## B3 silver bromide
GFN1-xTB (tight binding) results
mean atomic volume: 31.6 Å3/atom
experimental value: AgBr (Fm-3m): volume 24.07 Å³/atom (diffraction)

## KBiO2 (R-3m), at 5 GPa
BLYP results
mean atomic volume: 17.5 Å3/atom
experimental value: KBiO2 (C2/c) at ambient pressure: volume 18.92 Å³/atom (diffraction)

## Zr2HfSe6 (P-3m1), under an applied pressure of 2 GPa
PET-OMat-S (machine-learned potential) results
mean atomic volume: 23.3 Å3/atom

## Ni2CaSi2 (I4/mmm), under an applied pressure of 6 GPa
LDA results
mean atomic volume: 13.9 Å3/atom

## Ru4Nb2TaTi (Amm2)
PBEsol results
mean atomic volume: 15.1 Å3/atom

## Sn2GeSi3N8 (Pm), +0.75% biaxial strain in the (001) plane
PBEsol results
mean atomic volume: 12.6 Å3/atom

## GaBNAs (R3m), under an applied pressure of 2 GPa
SevenNet-0 (machine-learned potential) results
mean atomic volume: 13.4 Å3/atom

## alpha-gallium phosphate
SevenNet-0 (machine-learned potential) results
mean atomic volume: 13.7 Å3/atom
experimental value: volume 12.60 Å³/atom (173 K, diffraction)

## ordered Sr0.5Ca0.5H2 (Pmn2_1)
PBEsol results
mean atomic volume: 12.8 Å3/atom

## SrAl2PbO6 (R32)
PBE results
mean atomic volume: 11.0 Å3/atom

## TaVC2 (P4/mmm)
PBEsol results
mean atomic volume: 10.0 Å3/atom

## ordered Hg0.5Zn0.5S (P3m1), uniaxial [11-20] strain of -2%
PET-OMat-S+D3(BJ) (machine-learned potential) results
mean atomic volume: 22.4 Å3/atom

## CoPtNi (P3m1)
EAM (force field) results
mean atomic volume: 12.2 Å3/atom

## alpha-bismuth, uniaxial [1-100] strain of -1.5%
MACE-MPA-0 (machine-learned potential) results
mean atomic volume: 36.9 Å3/atom
experimental value: unstrained Bi (R-3m): volume 34.99 Å³/atom (4 K, diffraction)

## ZnPbTe2 (P-4m2)
PBEsol results
mean atomic volume: 35.8 Å3/atom

## NiZnSb2 (P-3m1)
PET-OMat-S (machine-learned potential) results
mean atomic volume: 20.2 Å3/atom